Compound & Space group & Theory & Result & expt. \\
\hline
hexagonal LiIO3 & - & HSE & calculated smallest direct band-gap energy Eg,dir 5.33 eV; calculated SOC-corrected band gap 5.19 eV; calculated lowest direct bandgap including spin-orbit interaction 5.21 eV & band gap 4.37 eV (room-temperature experimental gap) \\
N2S4O2 & #2 & HSE & calculated smallest direct band-gap energy Eg,dir 3.28 eV; calculated SOC-corrected band gap 2.87 eV & - \\
Ni3OF5 & #1 & HSE & calculated smallest direct band-gap energy Eg,dir 2.81 eV & - \\
InVO2(SeO3)2 & Pm & HSE & calculated smallest direct band-gap energy Eg,dir 3.19 eV; calculated SOC-corrected band gap 3.19 eV & - \\
NH4Co(HCO2)Cl2 & C2/c & HSE & calculated smallest direct band-gap energy Eg,dir 4.53 eV & - \\
MgSO4 & F-43m & HSE & calculated smallest direct band-gap energy Eg,dir 7.06 eV; calculated SOC-corrected band gap 7.05 eV & - \\
LaVO4 & #88 & r²SCAN & calculated smallest direct band-gap energy Eg,dir 3.60 eV & - \\
RaCaAs2 & #187 & HSE & calculated smallest direct band-gap energy Eg,dir 0.77 eV; calculated SOC-corrected band gap 0.24 eV; calculated lowest direct bandgap including spin-orbit interaction 0.70 eV & - \\
RaBe2As2 & #139 & r²SCAN & calculated smallest direct band-gap energy Eg,dir 0.80 eV; calculated SOC-corrected band gap 0.47 eV & - \\
Rb3V3O8 & #164 & r2SCAN+U & calculated smallest direct band-gap energy Eg,dir 1.43 eV & - \\
C13H15F3N2OS & P21 & r2SCAN+rVV10 & calculated smallest direct band-gap energy Eg,dir 3.97 eV & - \\
Ca4SnTe5 & I4/mmm & HSE & calculated smallest direct band-gap energy Eg,dir 1.01 eV; calculated SOC-corrected band gap 0.87 eV; calculated lowest direct bandgap including spin-orbit interaction 0.87 eV & - \\
Na2Ca3NpO6 & C2/m & HSE & calculated smallest direct band-gap energy Eg,dir 3.80 eV & - \\
Cs3HgF6 & P21/c & HSE & calculated smallest direct band-gap energy Eg,dir 1.53 eV; calculated SOC-corrected band gap 1.55 eV & - \\
Ni3VSe2S2 & #35 & HSE & calculated smallest direct band-gap energy Eg,dir 1.37 eV & - \\
ScSbS3 & #11 & HSE & calculated smallest direct band-gap energy Eg,dir 1.70 eV; calculated SOC-corrected band gap 1.31 eV; calculated lowest direct bandgap including spin-orbit interaction 1.69 eV & - \\
Sr2CuO2F2 & #139 & HSE & calculated smallest direct band-gap energy Eg,dir 3.79 eV & - \\
RbAgGa2Cl8 & #147 & HSE & calculated smallest direct band-gap energy Eg,dir 4.69 eV; calculated SOC-corrected band gap 4.59 eV & - \\
Pb2O3 & #63 & GW (G0W0@r2SCAN) & calculated smallest direct band-gap energy Eg,dir 2.19 eV; QP renormalization factor Z_VBM 0.74; Z_CBM 0.77; calculated SOC-corrected band gap 1.98 eV; calculated lowest direct bandgap including spin-orbit interaction 2.17 eV & - \\
C10H16Cl2N2O4 & #14 & HSE & calculated smallest direct band-gap energy Eg,dir 2.53 eV; calculated SOC-corrected band gap 2.52 eV & - \\
Sr4Bi2O & #11 & HSE & calculated smallest direct band-gap energy Eg,dir 0.57 eV; calculated SOC-corrected band gap 0.13 eV; calculated lowest direct bandgap including spin-orbit interaction 0.13 eV & - \\
Na3Sr2UO6 & #12 & HSE & calculated smallest direct band-gap energy Eg,dir 3.98 eV & - \\
BaYAgSe3 & #11 & HSE & calculated smallest direct band-gap energy Eg,dir 1.79 eV; calculated SOC-corrected band gap 1.67 eV & - \\
Ag5(BF4)2F4 & #2 & HSE & calculated smallest direct band-gap energy Eg,dir 2.23 eV & - \\